{"formula": "Al3P2As", "sg": "P3m1", "xc": "DFT-PBE", "calculated smallest direct gap [eV]": 2.321}
{"formula": "InAl5N6", "sg": "R3", "xc": "DFT-PBE", "electron effective mass [m0]": 0.27}
{"formula": "NiAgSn2Al2", "sg": "P-6m2, no. 187", "xc": "DFT-r2SCAN", "D(E) averaged from about 0.2 eV below to about 0.2 eV above EF [states/eV per atom]": 0.333}
{"formula": "BAlAsSb", "sg": "R3m, no. 160", "xc": "HSE06@PBE", "calculated bandgap energy [eV]": 1.3}
{"formula": "BaSrO20", "sg": "P422", "case": "-1% uniaxial strain along [110]", "xc": "PBE+D3(BJ)", "average lateral strain [%]": 0.357}
{"formula": "ordered Ga0.25Al0.75N", "sg": "P3m1, no. 156", "case": "uniaxial strain ε = -0.8% along [0001]", "expt.": "Ga0.25Al0.75N (alloy, wurtzite, P63mc): band gap = 5.25 eV (film, 300 K, deep-UV photoluminescence)", "xc": "HSE06@PBE", "calculated smallest direct gap [eV]": 4.792}
{"formula": "RbAu3S2", "sg": "C2/m, no. 12", "case": "uniaxial strain ε = -1.5% along [010]", "xc": "DFT-PBE", "remark": "doubtful", "direction-averaged hole mass mh (harmonic mean) [m0]": 0.385}
{"formula": "Ni5Au3", "sg": "I4/mmm, no. 139", "xc": "SevenNet-0 (machine-learned potential)", "V/N [Å^3/atom]": 14}
{"formula": "AuTe2I", "sg": "Pmma, no. 51", "case": "+2.4% equibiaxial strain in (001)", "xc": "DFT-r2SCAN", "first-shell I bond distance (max.) [Å]": 4.192, "(001) out-of-plane strain [%]": -2.167}
{"formula": "AlV", "sg": "P-6m2, no. 187", "case": "+1.5% equibiaxial strain in (0001)", "xc": "DFT (LDA)", "V/N [Å^3/atom]": 14}
{"formula": "AuAlCl4", "sg": "R-3m, no. 166", "xc": "PBE+D3(BJ)", "crystallographic density Dx [g/cc]": 4.763, "average nearest-neighbour interatomic distance [Å]": 2.577, "unit cell dimension a [Å]": 3.711, "unit-cell parameter c [Å]": 32.07, "⟨d⟩ from the Cl site to its 3 NNs [Å]": 2.577}
{"formula": "LaNdH6", "sg": "R-3m, no. 166", "case": "uniaxial strain ε = -1% along [11-20]", "xc": "DFT-PBE", "remark": "doubtful", "D(E) averaged from about 0.2 eV below to about 0.2 eV above EF [states/eV per atom]": 0.173, "spin polarization near EF [%]": 85.87}
{"formula": "antiperovskite MgCNi3", "xc": "DFT-PBE", "V/N [Å^3/atom]": 11}
{"formula": "LiRuN", "sg": "P6_3mc, no. 186", "case": "+0.8% equibiaxial strain in (0001)", "xc": "DFT-PBE", "calculated smallest direct gap [eV]": 0.950}
{"formula": "SnO", "case": "atomically thin sheet", "xc": "DFT-r2SCAN", "remark": "without LO-TO splitting", "ω_max(Γ) [1/cm]": 546}
{"formula": "L10 FePd", "sg": "P4/mmm", "expt.": "Fe0.5Pd0.5 (alloy, Fm-3m): saturation moment per atom = 1.604 μB", "xc": "DFT-r2SCAN", "net magnetization [μB/atom]": 1.7}
{"formula": "Al8O8TeSe3", "sg": "C2/m", "xc": "DFT-PBEsol", "remark": "doubtful", "D(E) averaged from about 0.4 eV below to about 0.4 eV above EF [states/eV per atom]": 0.060}
{"formula": "Nb2CSb MAX phase", "xc": "WC", "D(E) averaged from about 0.2 eV below to about 0.2 eV above EF [states/eV per atom]": 0.557}
{"formula": "Ta3NbRu4", "sg": "I4/mmm", "xc": "DFT-PBE", "unit cell dimension a [Å]": 4.332, "unit-cell parameter c [Å]": 13.68, "crystallographic density Dx [g/cc]": 13.45, "average nearest-neighbour interatomic distance [Å]": 2.726}
{"formula": "Ba3ZrTi2O9", "sg": "P4/mmm, no. 123", "xc": "DFT-r2SCAN", "unit cell dimension a [Å]": 4.084, "unit-cell parameter c [Å]": 12.15, "crystallographic density Dx [g/cc]": 6.085, "average nearest-neighbour interatomic distance [Å]": 2.171}
{"formula": "CaHI", "case": "atomically thin sheet, lattice fixed to that of CaHBr", "xc": "DFT-PBE", "electron effective mass [m0]": 0.62}
{"formula": "ordered InP0.5Sb0.5", "sg": "P3m1, no. 156", "xc": "SevenNet-l3i5 (machine-learned potential)", "bulk modulus K [GPa]": 43}
{"formula": "ordered Sn0.5GeSi1.5N4", "sg": "C2/m, no. 12", "xc": "PET-OMat-S (machine-learned potential)", "lowest optical phonon frequency at Γ (imaginary shown as negative) [1/cm]": 120.4}
{"formula": "Cd2SbCl", "sg": "R-3m, no. 166", "xc": "AM05", "D(E) averaged from about 0.2 eV below to about 0.2 eV above EF [states/eV per atom]": 0.263, "mean Fermi speed [10⁵ m/s]": 7.062}